RPBE+SOC run on HfCo2Si2 (No. 139) finished: calculated bandgap = 0.00 eV
DFT-PBEsol run on ordered Ge0.2Si0.8 (No. 160) finished: hole conductivity effective mass (directional harmonic mean) = 0.189 m_e
DFT-PBE run on Fe (I4/mmm) finished: a-axis length = 2.431 Å, cell parameter along the c axis = 3.702 Å, density = 8.481 g/cm^3, average distance from each atom to its closest neighbor = 2.431 Å, minimum first-shell distance around Fe = 2.431 Å, distance from Fe to its farthest first-shell neighbor = 2.526 Å; vs expt.: Fe (α (bcc), Im-3m): density 7.88 g/cm³ (293 K)
PBE+D3(BJ) run on monoclinic InSe, +2.25% uniaxial strain along [010], other dimensions held (remark: without LO-TO splitting) finished: highest Γ-point phonon frequency = 208 cm^-1; vs expt.: unstrained InSe (gamma (layered), R3m): highest zone-centre phonon 227 cm⁻¹ (Raman)
PBE+D3(BJ) run on AlCuS2 (No. 166) (remark: doubtful) finished: hole conductivity effective mass (directional harmonic mean) = 0.704 m_e; vs expt.: AlCuS2 (I-42d): hole mass 1.1 m_e (single crystal, heavy holes, topmost valence band V1, from exciton translation mass 1.0-1.3, exciton reflectivity analysis)
DFT-PBE run on Fe6LiGe3Si (No. 160), -3.6% uniaxial strain along [0001] finished: electronic DOS in a window of about ±0.4 eV centered on the Fermi energy = 0.771 states/eV per atom, spin polarization near EF = -52.72 %, maximum site-projected spin moment = 1.589 Bohr magnetons, σ (uniaxial, tension positive) = -8.488 GPa
r²SCAN+rVV10 run on thiospinel Cr2MgS4, at 5 GPa finished: arithmetic mean of the Voigt and Reuss shear moduli = 30.73 GPa, VRH Young's modulus = 84.56 GPa, elastic constant C11 = 134.9 GPa, elastic constant C12 = 103.0 GPa, elastic constant C44 = 47.58 GPa, maximum site-projected spin moment = 3.026 Bohr magnetons
PET-OMAD-S (machine-learned potential) run on cubic WC finished: E_form = 0.22 eV per atom; vs expt.: WC (P-6m2): formation enthalpy -38 kJ/mol (298 K)
DFT-PBE run on SnGeSb4Se8 (No. 8) finished: V/N = 29.2 Å3/atom
PBE+D3(BJ) run on 2H-WSe2, +1% biaxial strain in the (0001) plane, other dimensions held finished: strain energy Es = 2.773 meV per atom, half-trace of the in-plane stress tensor (compression negative) = 2.280 GPa
DFT-PBE run on NiCu2Zn (P4/mmm), +1.5% uniaxial strain along [001] finished: average lateral strain = -0.533 %
DFT-HSE06 run on PbSi4C5 (No. 160), -3.6% biaxial strain in the (0001) plane (remark: doubtful: the step to a band edge, which was taken from another method's bands, may not hold here) finished: calculated bandgap = 0.80 eV